Computed values

Formula & Space group & System & Method & Remark & Result & experimental value \\
\hline
inverse perovskite strontium lithium hydride & Pm-3m & neutral missing H atom, supercell size: 40 atoms & DFT-LDA & - & computed largest gap near E$_{F}$ 0.899 eV; computed E$_{LUMO}$ − E$_{HOMO}$ 0.000 eV & - \\
wurtzite ZnTe & P63mc & under +0.8% of biaxial strain in the (0001) plane & HSE03 & - & computed largest gap near E$_{F}$ 1.817 eV; computed E$_{LUMO}$ − E$_{HOMO}$ 1.817 eV & ZnTe (P63mc): band gap 2.3 eV (nanostructure, micro-photoluminescence of single nanowires at room temperature) \\
GaAl$_{2}$B$_{3}$N$_{6}$ & P3m1 & substitutional Ge impurity at the B site (site 2 of 3), 1 out of 12 & HSE03 & doubtful: the moment doesn't fit the electron count, so bands are partly filled on this k-mesh & computed largest gap near E$_{F}$ 1.792 eV; computed E$_{LUMO}$ − E$_{HOMO}$ 0.000 eV; total magnetic moment per cell 0.778 μ_B; maximum atom-resolved spin moment 0.121 μ_B & - \\
ordered Sn$_{0.25}$Si$_{0.75}$O$_{2}$ & Cmmm & - & DFT-LDA & - & computed largest gap near E$_{F}$ 3.446 eV; computed E$_{LUMO}$ − E$_{HOMO}$ 3.446 eV & - \\
Na$_{3}$AlP$_{2}$ & C2/c & substitutional Si impurity at the P site, 1 out of 8 & GGA-PBEsol & - & computed largest gap near E$_{F}$ 0.881 eV; computed E$_{LUMO}$ − E$_{HOMO}$ 0.000 eV & - \\
ordered Sn$_{0.5}$Si$_{0.5}$C & P3m1 & neutral Sn-on-Si antisite defect (site 1 of 2), supercell size: 32 atoms & HSE06@PBE & - & computed largest gap near E$_{F}$ 2.043 eV; computed E$_{LUMO}$ − E$_{HOMO}$ 2.043 eV & - \\
Ge$_{2}$As$_{2}$Te$_{5}$ & P-3m1 & substitutional Bi impurity at the Te site (next to 6 Ge), 1 out of 20 & rev-vdW-DF2 & - & computed largest gap near E$_{F}$ 0.201 eV; computed E$_{LUMO}$ − E$_{HOMO}$ 0.000 eV & - \\
pyrite iron disulfide & Pa-3 & substitutional P impurity at the S site, P doping level: 12.5% & GGA-PBEsol & - & computed largest gap near E$_{F}$ 0.216 eV; computed E$_{LUMO}$ − E$_{HOMO}$ 0.000 eV & - \\
cassiterite (tin dioxide) & - & neutral missing O atom, supercell size: 24 atoms & GGA-PBE & - & computed largest gap near E$_{F}$ 0.909 eV; computed E$_{LUMO}$ − E$_{HOMO}$ 0.909 eV & undoped SnO2 (P42/mnm): band gap 3.5 eV (approximate) \\
BiSbSe3 & R3m & - & PBE0 & - & computed largest gap near E$_{F}$ 1.200 eV; computed E$_{LUMO}$ − E$_{HOMO}$ 1.200 eV & - \\
GaAl$_{2}$N$_{3}$ & Cmc2$_{1}$ & neutral Al-on-Ga antisite defect, supercell size: 48 atoms & r2SCAN meta-GGA & - & computed largest gap near E$_{F}$ 4.005 eV; computed E$_{LUMO}$ − E$_{HOMO}$ 4.005 eV & GaAl2N3 (alloy, P63mc): band gap 4.87 eV (film, optical transmittance and reflectance) \\
Li3PS2Se2 & P-421m & - & HSE06@PBE & - & computed largest gap near E$_{F}$ 2.962 eV; computed E$_{LUMO}$ − E$_{HOMO}$ 2.962 eV & - \\
La2Ti2SiO9 & C2/m & - & GGA-PBE & - & computed largest gap near E$_{F}$ 2.695 eV; computed E$_{LUMO}$ − E$_{HOMO}$ 2.695 eV & - \\
ordered Zr$_{0.75}$Hf$_{0.25}$O$_{2}$ & Amm2 & neutral Li interstitial, supercell size: 24 atoms & HSE06 hybrid DFT & - & computed largest gap near E$_{F}$ 4.647 eV; computed E$_{LUMO}$ − E$_{HOMO}$ 0.482 eV; total magnetic moment per cell 0.988 μ_B; maximum atom-resolved spin moment 0.136 μ_B & - \\
Cd3Hg2S5 & R3m & neutral S-on-Hg antisite (site 2 of 2), 30-atom cell & r2SCAN meta-GGA & - & computed largest gap near E$_{F}$ 0.747 eV; computed E$_{LUMO}$ − E$_{HOMO}$ 0.747 eV & - \\
magnesium chromite & I4$_{1}$/amd & substitutional Sb impurity at the Mg site, 1 out of 4 & TPSS & - & computed largest gap near E$_{F}$ 1.053 eV; computed E$_{LUMO}$ − E$_{HOMO}$ 0.000 eV & MgCr2O4 (Fd-3m): optical gap 1.95 eV (nanostructure, diffuse reflectance) \\
ordered Mg$_{0.5}$Zn$_{0.5}$Te & R3m & neutral missing Zn atom (site 1 of 2), supercell size: 32 atoms & r2SCAN+D3(BJ) & doubtful: the moment doesn't fit the electron count, so bands are partly filled on this k-mesh & computed largest gap near E$_{F}$ 1.649 eV; computed E$_{LUMO}$ − E$_{HOMO}$ 0.000 eV & - \\
GST124 & - & neutral Te-on-Ge antisite defect in a sheet, supercell size: 28 atoms & optB86b-vdW & - & computed largest gap near E$_{F}$ 0.297 eV; computed E$_{LUMO}$ − E$_{HOMO}$ 0.297 eV & - \\
LaYHf$_{2}$O$_{7}$ & Imma & neutral Hf-on-La antisite defect, supercell size: 44 atoms & PW91 & - & computed largest gap near E$_{F}$ 2.896 eV; computed E$_{LUMO}$ − E$_{HOMO}$ 0.000 eV & - \\
MgMnZn$_{2}$Cl$_{8}$ & - & atomically thin sheet & PBE0 & - & computed largest gap near E$_{F}$ 5.614 eV; computed E$_{LUMO}$ − E$_{HOMO}$ 5.614 eV; maximum atom-resolved spin moment 4.498 μ_B & - \\
ZrSiC2 & R3m & neutral Si vacancy, 28-atom cell & r2SCAN meta-GGA & doubtful: the moment doesn't fit the electron count, so bands are partly filled on this k-mesh & computed largest gap near E$_{F}$ 0.351 eV; computed E$_{LUMO}$ − E$_{HOMO}$ 0.000 eV & - \\
α-silicon nitride & - & substitutional Bi impurity at the Si site (site 1 of 2), 1 out of 12 & HSE06@PBE & - & computed largest gap near E$_{F}$ 2.012 eV; computed E$_{LUMO}$ − E$_{HOMO}$ 1.190 eV; total magnetic moment per cell 1 μ_B; maximum atom-resolved spin moment 0.150 μ_B & undoped Si3N4 (P31c): optical gap 5.6 eV (powder, diffuse reflectance edge) \\
post-perovskite magnesium metagermanate & - & neutral missing Mg atom, supercell size: 30 atoms & GGA-PBEsol & - & computed largest gap near E$_{F}$ 2.611 eV; computed E$_{LUMO}$ − E$_{HOMO}$ 0.000 eV & undoped MgGeO3 (Pbca): optical gap 5.68 eV (polycrystal, 295 K, diffuse reflectance) \\
SnSSe & C2/m & Nb substituting for Sn (next to 2 S and 4 Se), 8.33% Nb & vdW-DF-C09 & - & computed largest gap near E$_{F}$ 0.382 eV; computed E$_{LUMO}$ − E$_{HOMO}$ 0.000 eV & SnSSe (alloy, P-3m1): band gap 1.59 eV (nanostructure, diffuse reflectance) \\